Calculated properties

PBEsol predicts that NbPdGa in P-6m2 has a Debye temperature from elastic constants of 362.7 K. mTASK predicts that LiLa2NbO6 in P21/c (-1% biaxial strain in the (001) plane) has a calculated energy gap of 4.70 eV. HSE06+BSE gives MgZnSe2 in P3m1 (at 4.5 GPa) a n(589 nm) with excitonic effects of 2.632. LDA gives BaMgInSn2 in I-4m2 a DOS within ~0.2 eV of E_F of 0.346 states/eV per atom. PET-OMAD-S (machine-learned potential) gives Sr2SeTe in P4/mmm an energy difference ΔE with respect to the R-3m phase of 25.59 meV atom⁻¹. PET-OMAD-S (machine-learned potential) predicts that Nb2WAlC2 in P63mc has a B_0 of 203 GPa. HSE06 predicts that W2GaC in R3m has a formation enthalpy of 0.10 eV/atom. PET-OMat-S (machine-learned potential) gives NbRhNi in I4mm a formation enthalpy of -0.31 eV/atom. r²SCAN predicts that strontium bromide (SrBr2) in Fm-3m (on the lattice of BaBr2) (remark: without LO-TO splitting) has a highest optical phonon frequency at Γ of 92 cm⁻¹. LDA gives Rb2HfCl2Br4 in C2/m an effective mass of electrons of 1.45 m₀. OFR2 predicts that 2H-gold (+1% uniaxial strain along [11-20]) has a cell volume per atom of 17.2 Å^3/atom. As measured, unstrained Au (P63/mmc) has a volume of 17.77 Å³/atom (diffraction). PBEsol predicts that CsScSe2 in P-3m1 has a formation enthalpy of -1.58 eV/atom. WC predicts that Ta2MnFeRu4 in I4/mmm has a net magnetization of 0.93 μB per atom. PET-MAD-S 1.6 (machine-learned potential) predicts that AgScS2 in I-42d has a B_0 of 56 GPa. PET-OMat-S (machine-learned potential) gives SrLaPd2Sb2 in P-3m1 a shear modulus (VRH average) of 22.45 GPa, a VRH-averaged elastic modulus E of 60.30 GPa, an elastic stiffness c11 of 125.5 GPa, an elastic stiffness c12 of 84.60 GPa, an elastic stiffness c13 of 39.47 GPa and an elastic stiffness c33 of 63.12 GPa. LDA predicts that SrBeSbH in P3m1 has an elastic stiffness c33 of 84.39 GPa, an elastic stiffness c44 of 46.99 GPa, a polycrystalline Poisson's ratio ν (Hill average) of 0.184, a longitudinal sound velocity v_l (polycrystalline) of 4.824 km/s, a shear sound speed (polycrystalline) of 3.002 km/s and a Debye temperature from elastic constants of 377.6 K.